DFT results

Calculations on MgHfO3 (space group P4mm) with PBE+D3(BJ) yield a volume of 13.8 A^3/atom. Calculations on CdHgZnS3 (space group P3m1, trigonal) (under biaxial strain of +2% in the (0001) plane) with PET-MAD-S 1.6 (machine-learned potential) yield a lowest Γ-point phonon frequency excluding acoustic modes (imaginary reported as negative) of 28.35 cm^-1. With WC, we obtain for cubic SrRuO3 (space group Pm-3m, cubic) an electronic DOS in a window of about ±0.2 eV centered on the Fermi energy of 0.585 states/eV per atom, a spin polarization near the Fermi level of 7.81 % and a highest spin moment of any atom of 0.849 Bohr magnetons. As measured, SrRuO3 (Pnma) has an ordered moment of 1.4 μB (for Ru, neutron powder diffraction). With DFT (PBE), we obtain for TaMo2Cu2Al6 (space group Cm, monoclinic) (under biaxial strain of +0.8% in the (001) plane) a longest Mo–neighbour distance in the first coordination sphere of 2.972 Å and an out-of-plane strain normal to (001) of -0.782 %. Calculations on MgInGa (space group I-4m2) with DFT (PBEsol) yield an electronic DOS in a window of about ±0.2 eV centered on the Fermi energy of 0.441 states/eV per atom and an average electron speed at the Fermi level of 12.35 10⁵ m/s. Calculations on MgS (space group F-43m, cubic) with PET-OMat-S (machine-learned potential) yield an incompressibility of 55 GPa. Experiment gives MgS (Fm-3m) a bulk modulus of 78.9 GPa. With bond-order (force field), we obtain for ZnTe (under biaxial strain of +0.75% in the (001) plane) a volume of 27.5 A^3/atom. As measured, unstrained ZnTe (F-43m) has a volume of 28.22 Å³/atom (diffraction). With WC, we obtain for BaAu2Se2 (space group I4/mmm, tetragonal) a Voigt–Reuss–Hill shear modulus of 18.49 GPa, an E_VRH of 50.85 GPa, an elastic modulus C11 of 99.22 GPa, an elastic modulus C12 of 45.30 GPa, an elastic modulus C13 of 56.26 GPa and an elastic modulus C33 of 95.72 GPa. With PET-OMAD-S+D3(BJ) (machine-learned potential), we obtain for CuBiPCl (space group R3m, rhombohedral) (pressurized to 1 GPa) a volume of 23.1 A^3/atom. Calculations on HfSiO4 (space group P2) with DFT (PBEsol) (remark: without LO-TO splitting) yield an ω_max(Γ) of 1068 cm^-1. When HfSiO4 (I41/amd) is measured, the highest zone-centre phonon is 1022 cm⁻¹ (powder, Raman spectroscopy). Calculations on MgCdZnO3 (space group Cm, monoclinic) (pressurized to 8 GPa) with DFT (PBEsol) yield an a-axis lattice constant of 10.91 Å, a lattice parameter b of 3.258 Å, a c-axis length of 4.618 Å, a mass density of 5.577 g/cm3, an average distance from each atom to its closest neighbor of 1.967 Å and a smallest first-neighbour distance of magnesium of 1.924 Å. With DFT (PBEsol), we obtain for ScMn5Sn2C2 (space group I4/mmm, tetragonal) a volume of 13.7 A^3/atom. Calculations on ordered In0.5Ga1.5O3 (space group Cm, monoclinic) (pressurized to 3 GPa) with HSE06@PBE yield a theoretical direct band gap of 3.555 eV. Experimentally, In0.5Ga1.5O3 (alloy, monoclinic beta-Ga2O3 type (dominant), C2/m) has a band gap of 4.55 eV (film). With GW (G0W0@PBEsol), we obtain for Ga3PAs2 (space group P3m1, trigonal) (under biaxial strain of +0.75% in the (0001) plane) (remark: doubtful: the k-mesh, or the interpolation on it, may be too coarse) a theoretical Eg of 1.09 eV. With PET-OMat-S (machine-learned potential), we obtain for PtNiGeSi (space group P4mm, tetragonal) (remark: without LO-TO splitting) an ω_max(Γ) of 290 cm^-1. With DFT-LDA, we obtain for ordered Zr0.5Ti0.5Ge (space group Amm2, orthorhombic) (under biaxial strain of -2% in the (001) plane) a longest Zr–neighbour distance in the first coordination sphere of 3.274 Å and an out-of-plane strain normal to (001) of 2.238 %. With DFT (PBEsol), we obtain for Sr3GeSe4 (space group Pm-3m, cubic) an E_f of -1.54 eV/atom. With DFT (PBEsol), we obtain for YLuTa2O8 (space group C2) a me* of 1.44 m0. With DFT (PBE), we obtain for ordered Hf0.5Ti0.5Ni3 (space group P-6m2, hexagonal) (remark: doubtful) an electronic DOS in a window of about ±0.2 eV centered on the Fermi energy of 0.252 states/eV per atom. Calculations on Sn2S3Te (space group R-3m) (-2% uniaxial strain along [11-20]) with DFT (PBEsol) yield an a-axis lattice constant of 7.733 Å, a c-axis length of 17.81 Å, a mass density of 5.050 g/cm3, an average distance from each atom to its closest neighbor of 2.632 Å, a smallest first-neighbour distance of sulfur of 2.577 Å and a longest S–neighbour distance in the first coordination sphere of 2.614 Å. Calculations on FeB-type YNi with MACE-MPA-0 (machine-learned potential) yield a volume of 20.3 A^3/atom. In the lab, YNi (Pnma) shows a volume of 20.34 Å³/atom (diffraction). Calculations on GaPO4 (space group P3121) (at 15 GPa) with HSE06 hybrid DFT yield a theoretical Eg of 6.96 eV. Experiment gives GaPO4 (trigonal α) a band gap of 6.9 eV (ultrathin 2D film, about 1.1 nm (one unit cell) thick, EELS). Calculations on TaWPt2Te8 (space group P2/m, monoclinic) with PET-MAD-S 1.6 (machine-learned potential) yield a volume of 27.5 A^3/atom. With rigid-ion Morse (force field), we obtain for LiScO2 (space group P-6m2, hexagonal) a Voigt–Reuss–Hill shear modulus of 51.48 GPa, an E_VRH of 139.8 GPa, a Poisson's ratio νH in the Hill approximation of 0.357, a polycrystalline P-wave velocity of 8.756 km/s, a vt (polycrystal) of 4.123 km/s and a Debye temperature ΘD from the average sound velocity of 612.0 K. Calculations on alpha-quartz GeO2 (space group P3221) with DFT-LDA yield an E_f of -1.90 eV/atom. In experiments on it, the formation enthalpy is -132.58 kcal/mol, or -1.9164 eV/atom (hexagonal, 298 K, fluorine bomb calorimetry). Calculations on GaAl3B2N6 (space group P3m1, trigonal) with PET-MAD-S 1.6 (machine-learned potential) yield an E_f of -1.07 eV/atom. Calculations on SnSiO4 (space group Cmmm) with DFT (PBE) yield a Voigt–Reuss–Hill shear modulus of 122.3 GPa and an E_VRH of 309.9 GPa. Calculations on Bi2YAlO6 (space group P4/mmm, tetragonal) with DFT (PBE) (remark: doubtful: it includes the strain energy of another functional's geometry) yield an E_f of -1.71 eV/atom. With PET-OMAD-S+D3(BJ) (machine-learned potential), we obtain for β-Ge3N4 (space group P63/m, hexagonal) a volume of 12.2 A^3/atom. Calculations on ZrNbCrN3 (space group Imm2, orthorhombic) (under biaxial strain of -0.75% in the (001) plane) with DFT (PBEsol) yield a net magnetization of 0.34 Bohr magnetons per atom. With DFT (PBEsol), we obtain for Co3Pd4Ni3 (space group Cm, monoclinic) (uniaxial ε_[100] = -2.4%, ε⊥ = 0) an electronic DOS in a window of about ±0.2 eV centered on the Fermi energy of 1.154 states/eV per atom, a spin polarization near the Fermi level of -74.76 %, a highest spin moment of any atom of 1.910 Bohr magnetons, a strain energy of 6.459 meV per atom and a uniaxial stress σ (positive in tension) of -7.308 GPa. With DFT (PBEsol), we obtain for wurtzite LiF (space group P63mc, hexagonal) (pressurized to 6 GPa) a theoretical Eg of 8.01 eV. Experimentally, LiF (NaCl structure, Fm-3m) at ambient pressure has a band gap of 13.6 eV.